crystal, symmetry, system, theory, result, observed
Cr3O5, "Cmcm, no. 63", (023) slab, DFT (r2SCAN), surface energy 1.22 J/m2, -
Ba5Sb2O2, "P4/mmm, no. 123", elements: metals, DFT (r2SCAN), energy of the cheapest swap of two unlike atoms 6.43 eV, -
K2AgSb, Cmcm, -, r2SCAN+rVV10, bulk modulus 21 GPa, -
BiTa3O9, "Pnma, no. 62", start: r²SCAN, G₀W₀@r2SCAN, least direct gap by G0W0 from r2SCAN 4.42 eV; excess of the least direct gap over the band gap by G0W0 from r2SCAN 0.00 eV, -
HfZr2Ni2, "P4/mbm, no. 127", "(201) slab, ISPIN = 1", DFT (r2SCAN), work function 3.75 eV, -
CoNi2Zn, "Fm-3m, no. 225", -, DFT (r2SCAN), bulk modulus 186 GPa, -
PbMgGa2O4(OH)4, Pm, -, HSE06+D3, volume 8.9 Å³/atom, -
Ni2Zn3Ge, "Fd-3m, no. 227", -, DFT (r2SCAN), formation energy -0.21 eV/atom, -
BaPtAl, "P4/nmm, no. 129", elements: metals, DFT (r2SCAN), energy of the cheapest swap of two unlike atoms 2.32 eV, -
CuAu3, Pm-3m, -, DFT (r2SCAN), shear modulus 28 GPa; Young's modulus 79 GPa, -
Mn2Ni4InGa, "P4/mmm, no. 123", -, DFT (r2SCAN), theoretical band gap 0.00 eV, -
Be5Si3P6Te2, "I-43m, no. 217", -, hybrid DFT (HSE06), formation energy -0.44 eV/atom, -
Li2SnTeO6, "R3, no. 146", -, hybrid DFT (HSE06), theoretical band gap 3.81 eV, Li2SnTeO6 (Pnn2): band gap = 4.0 eV
CsFeSiO4, Pna21, -, r2SCAN+U, formation energy -2.45 eV/atom, -
Hf3Ti2Si3, "P63/mcm, no. 193", -, DFT (r2SCAN), formation energy -0.87 eV/atom, -
ThCoSi3, "I4mm, no. 107", -, DFT (r2SCAN), formation energy -0.64 eV/atom, -
Mg22Ti6O27, "P2/m, no. 10", -, DFT (r2SCAN), formation energy -2.85 eV/atom, -
Na12(CN2)5, "C2/m, no. 12", -, r2SCAN+rVV10, formation energy -0.53 eV/atom, -
SrCaTeSe, Pmmn, -, r2SCAN+rVV10, volume 31.1 Å³/atom, -
PrCoSi, "P4/nmm, no. 129", face: (0 0 1), DFT (r2SCAN), mean surface energy of the equilibrium shape 0.87 J/m²; share of the equilibrium shape on its main form of face 57 %; flatness of the equilibrium shape 2.84; elongation of the equilibrium shape 1; sphericity of the equilibrium shape 0.76; formation energy of a 5 nm particle -0.462 eV per atom, -
BaBi2S4, C2/c, (10-1) surface, DFT (r2SCAN), ionization energy 5.42 eV, -
NaCu3S2, "R32, no. 155", ISPIN = 1, r2SCAN+rVV10, theoretical band gap 1.35 eV, -
HoAgO2, "R-3m, no. 166", -, DFT (r2SCAN), shear modulus 31 GPa; Young's modulus 86 GPa, -
ZrO2, P42/nmc, -, DFT (r2SCAN), shear modulus 70 GPa; Young's modulus 188 GPa, "Young's modulus = 200 GPa (tetragonal, ceramic); ZrO2 (monoclinic, P21/c): shear modulus = 97 GPa (polycrystal, extrapolated to zero porosity)"
Zr2N, "P42/mnm, no. 136", (310) slab, DFT (r2SCAN), work function 3.75 eV, -
CuMgO2, "Cmme, no. 67", -, r2SCAN+U, volume 9.4 Å³/atom, -
Cu3O2, "R-3m, no. 166", -, DFT (r2SCAN), shear modulus 12 GPa; Young's modulus 35 GPa, -
ScCu, "Pnma, no. 62", -, DFT (r2SCAN), shear modulus 30 GPa; Young's modulus 82 GPa, -
KNa5(C2O4)3, "P-1, no. 2", -, r2SCAN+rVV10, bulk modulus 42 GPa, -
ThMnNi4, "F-43m, no. 216", (100) slab, DFT (r2SCAN), adsorption energy of whole N2 in r2SCAN -0.80 eV, -
Pt5Si4, P21/m, -, DFT (LDA), net magnetic moment 0.00 μB/atom, -
SrCu9Al4, "R3c, no. 161", (20-25) slab, DFT (r2SCAN), surface energy 1.47 J/m2, -